Compound & Space group & System & expt. & Functional & Remark & Result \\
\hline
Pb5S3Se2 & R-3m & -4.5% uniaxial strain along [0001], other dimensions held & - & r²SCAN & - & average nearest-neighbour interatomic distance 2.975 Å; minimum distance from S to its nearest neighbors 2.951 Å; longest S–neighbour distance in the first coordination sphere 2.956 Å \\
monoclinic ordered CuAlSe$_{0.5}$S$_{0.5}$Te & C2 & uniaxial ε_[010] = +3%, ε$_{⊥}$ = 0 & - & PBEsol & doubtful & mean electronic dielectric constant ε$_{∞}$ 9.255; static refractive index n(0) averaged over directions 3.042 \\
Ni3Sn & P63/mmc & -2.4% uniaxial strain along [1-100] & unstrained Ni3Sn (P63/mmc): band gap = 0 eV (a metal, no gap) & LDA & - & computed bandgap 0.00 eV \\
Mg3MnFe2Pt6 & Cmmm & - & - & LDA & not the ground state; doubtful: it includes the strain energy of another functional's geometry & ΔE$_{f}$ -0.43 eV per atom \\
AlIn3P2AsSb & P1 & - & - & HISS & without LO-TO splitting & top zone-centre optical mode 418 cm^-1 \\
AlB2-type ZrB$_{2}$ & - & (10$\bar{1}$0) biaxial strain, ε = -1% & - & MS1 & - & DOS within ~0.2 eV of E$_{F}$ 0.100 states/eV per atom; strain energy E$_{s}$ 4.127 meV/atom; mean in-plane stress (negative in compression) -6.294 GPa \\
tetragonal Zr$_{4}$PtAg & P4/mmm & - & - & HSE06 & without LO-TO splitting & top zone-centre optical mode 240 cm^-1 \\
rhombohedral HgO & R3m & - & HgO (Imm2): volume = 16.13 Å³/atom (diffraction) & PET-OMAD-S (machine-learned potential) & - & mean atomic volume 16.8 Å³/atom \\
orthorhombic Cu$_{2}$ZnI$_{2}$Cl$_{2}$ & Cmm2 & - & - & LDA & - & electron band mass 0.24 m_e \\
triclinic CsGeTeS$_{2}$ & P1 & - & - & LDA & - & computed bandgap 1.17 eV \\
cubic TiZn$_{6}$Rh & Fm$\bar{3}$m & - & - & PBEsol & - & isotropic aggregate V$_{P}$ 4.916 km s⁻¹; speed of sound (shear waves, polycrystal) 2.530 km s⁻¹; Θ$_{D}$ (elastic) 351.5 K \\
rhombohedral ordered K$_{0.5}$Na$_{0.5}$NbO$_{3}$ & R3m & - & - & r2SCAN+D3(BJ)-ATM & - & mean atomic volume 12.6 Å³/atom \\
monoclinic KTlCu$_{4}$Nb$_{2}$S$_{8}$ & Pm & - & - & LDA & doubtful: it includes the strain energy of another functional's geometry & ΔE$_{f}$ -0.77 eV per atom \\
BaBe2P2 & P-3m1 & - & - & PBEsol & - & mean atomic volume 18.3 Å³/atom \\
tetragonal SrPd$_{2}$As$_{2}$ & I4/mmm & - & - & PBEsol & without LO-TO splitting & top zone-centre optical mode 209 cm^-1 \\
LaYC4 & Cmmm & - & - & HSEsol & - & computed bandgap 0.00 eV \\